Calculated properties

crystal & space group & case & method & remark & result & experiment \\
\hline
As$_2$Ga$_4$PSb & Pm, No. 6 & - & PET-MAD-S 1.6 (machine-learned potential) & - & mean atomic volume 23.5 Å³/atom & - \\
GaLi$_2$ & P$\bar{6}$2m, No. 189 & - & DFT-PBE & doubtful: it includes the strain energy of another functional's geometry & formation enthalpy -0.23 eV/atom & GaLi2 (Cmcm): formation enthalpy = -73.8 kJ/mol (by direct reaction calorimetry) \\
LaO$_3$Sc & P3m1, No. 156 & - & DFT-PBE & doubtful: the cell is unstable against strain in DFT & elastic constant C$_{11}$ 181.8 GPa; elastic constant C$_{12}$ 135.1 GPa; elastic constant C$_{13}$ 63.71 GPa; elastic constant C$_{33}$ 110.5 GPa; elastic constant C$_{44}$ 54.20 GPa & - \\
Ga$_2$NP & P3m1, No. 156 & - & PBE+D3(BJ) & - & density of electronic states g(E) within roughly 0.2 eV on either side of the Fermi level 0.081 states/eV per atom & - \\
α-cristobalite-like CO2 & P41212 & -3.6% biaxial strain in the (001) plane, other dimensions held & PBEsol+D3 & - & calculated lowest direct bandgap 6.847 eV & - \\
CrSbTi & P$\bar{6}$2m, No. 189 & - & PET-OMat-S (machine-learned potential) & without LO-TO splitting & ω$_{max}$(Γ) 281 cm-1 & - \\
AsBrCuGa & I2$_1$2$_1$2$_1$, No. 24 & +3.38% [100]/[010] shear strain & rSCAN & - & calculated bandgap energy 0.23 eV & - \\
rhombohedral BiFeO$_3$ & - & P = 4.5 GPa & DFT-PBE & - & change in cell volume -4.136 % & - \\
Se & P3121 & +0.75% biaxial strain in the (0001) plane & PBE+D3(BJ) & - & hole effective mass (harmonic mean over directions) 0.237 m0 & unstrained Se (trigonal, P3121): hole mass = 1.4 m_e (density-of-states) \\
SnPb3Te4 & R3m & - & HSEsol & - & calculated bandgap energy 0.22 eV & - \\
Al$_3$Au$_3$Hf$_2$ & Amm2, No. 38 & same cell size and shape as Hf$_2$Au$_3$Ga$_3$ & DFT-PBE & - & density of electronic states g(E) within roughly 0.2 eV on either side of the Fermi level 0.465 states/eV per atom & - \\
GaInSSe & - & nanosheet, both in-plane lattice constants changed by +1% & DFT-PBEsol & - & calculated bandgap energy 1.63 eV & - \\
CCrNTi & Cm, No. 8 & - & DFT-PBE & - & density of electronic states g(E) within roughly 0.4 eV on either side of the Fermi level 0.352 states/eV per atom; maximum spin magnetic moment on a single atom 1.697 μB & - \\
Ge$_2$SbScTe$_5$ & P3m1, No. 156 & +3% (0001) biaxial strain & HSEsol & - & calculated bandgap energy 0.55 eV & - \\
Ge$_2$HfO$_8$Si & Pm, No. 6 & - & DFT-PBE & - & average electron effective mass 0.40 m0 & - \\
AuInS2 & P3m1 & - & DFT (r2SCAN) & - & density of electronic states g(E) within roughly 0.2 eV on either side of the Fermi level 0.168 states/eV per atom; mean magnitude of the group velocity on the Fermi surface 3.843 10⁵ m/s & - \\
TiIn & P4/mmm & +1.5% uniaxial strain along [100] & DFT-PBEsol & - & density of electronic states g(E) within roughly 0.2 eV on either side of the Fermi level 0.789 states/eV per atom; mean magnitude of the group velocity on the Fermi surface 3.721 10⁵ m/s; strain energy E$_s$ 1.539 meV/atom; uniaxial stress (tension positive) 2.229 GPa & - \\
GeHfO$_8$TiZr & I$\bar{4}$, No. 82 & - & RPBE & - & hole effective mass (harmonic mean over directions) 2.295 m0 & - \\
MoS$_3$SeSn & Pm, No. 6 & - & r²SCAN+rVV10 & - & density of electronic states g(E) within roughly 0.2 eV on either side of the Fermi level 0.311 states/eV per atom & - \\
Al$_2$As$_5$In$_3$ & R3m, No. 160 & +1% (0001) biaxial strain & DFT-PBEsol & - & strain energy E$_s$ 2.006 meV/atom; mean in-plane stress σ$_∥$ (positive = tensile) 1.232 GPa & - \\
HfO$_8$Zr$_3$ & Pmmm, No. 47 & P = 9 GPa & optB86b-vdW & doubtful & hole effective mass (harmonic mean over directions) 0.711 m0 & - \\
gamma′-NNi$_4$ & - & +0.5% (110) biaxial strain & MACE-MPA-0 (machine-learned potential) & - & strain energy E$_s$ 0.472 meV/atom; mean in-plane stress σ$_∥$ (positive = tensile) 1.511 GPa & - \\
CoFe & C2/m, No. 12 & - & DFT (r2SCAN) & doubtful: it includes the strain energy of another functional's geometry & formation enthalpy -0.13 eV/atom & - \\
LaTiNO2 & Pmma & at 15 GPa & DFT (r2SCAN) & - & unit cell dimension a 5.494 Å; cell length b 3.787 Å; cell length c 5.539 Å; ρ 6.710 g/cm³; mean distance to the closest neighbouring atom 2.049 Å; min. O–1NN distance 1.910 Å & - \\